Computed values

compound	space group	system	expt.	method	cell volume per atom [Å^3/atom]
PbMoF6	R-3	-	-	r2SCAN+U	17
ordered BeTe0.75Se0.25	P-4m2	-	-	DFT (r2SCAN)	21
Cd1 F6 Hg1 Sr1	P-6	-	-	r2SCAN+rVV10	13
SrPb	Cmcm	-	volume 35.66 Å³/atom (diffraction)	DFT-PBE	37
Br3 Cs1 Mo1	I4/mcm	-	-	r2SCAN+U+rVV10	34
cubic BaF2	Fm-3m	-	volume 19.86 Å³/atom (diffraction)	DFT-PBE	20
BeF2	I-4	no spin	BeF2 (P6222): volume 12.43 Å³/atom (diffraction)	r2SCAN+rVV10	18
H3 Zr1	Pm-3n	-	-	DFT-PBEsol	7
Rb2 S3 Si1	C2/m	-	volume 29.48 Å³/atom (296 K, diffraction)	DFT-PBE	31
SiPN3	Pna21	-	-	r2SCAN+rVV10	11
Ag2 Cs2 Te4 Ti1	C222	-	-	r2SCAN+rVV10	35
TiRhIr	Pnma	-	-	DFT (r2SCAN)	14
F1 H1 O3 Si2	C2	-	-	DFT (r2SCAN)	22
Ca1 I2	Pnnm	-	-	r2SCAN+rVV10	40
rhombohedral Ni3S2	-	-	volume 13.60 Å³/atom (diffraction)	DFT-PBE	13
NaBiO2	C2/c	-	volume 15.60 Å³/atom (diffraction)	DFT (r2SCAN)	16
Mo2 Na1 O4	P-1	-	-	r2SCAN+U	14
Au4 Dy3 Si4	Immm	-	-	DFT (r2SCAN)	20
Eu2 Mo1 O6	I-42m	-	-	DFT (r2SCAN)	15
ordered K0.6Na0.4MnO2	Pmmn	-	-	r2SCAN+U+rVV10	12
Ca3Bi2I6	R-3m	-	-	r2SCAN+rVV10	40
Ga1 Li1 S2	I-42d	-	Ga1 Li1 S2 (Pna21): volume 20.01 Å³/atom (diffraction)	DFT-PBEsol	20
Mn2 O4 Sr1	Cmmm	-	-	DFT (r2SCAN)	12
C1 N1 Re1	P6_3mc	-	-	DFT (r2SCAN)	9
F5 Fe1 K1 Rb2	Imm2	-	-	r2SCAN+U	19
Be1 Os1 Zr1	P-62m	-	-	DFT (r2SCAN)	14
Au1 Cl1 Li2 S1	Pnma	-	-	DFT (r2SCAN)	23
Nb1 Os1 Ta1	Cmmm	-	-	DFT (r2SCAN)	16
Ba6 O8 Zr1	Fm-3m	-	-	hybrid DFT (HSE06)	21
SrHfO3	R-3c	-	-	DFT-PBE	14
Na2CoF4	Pbam	-	-	r2SCAN+U	12
La2 O10 Ti3 Tl2	C2/m	-	-	DFT (r2SCAN)	14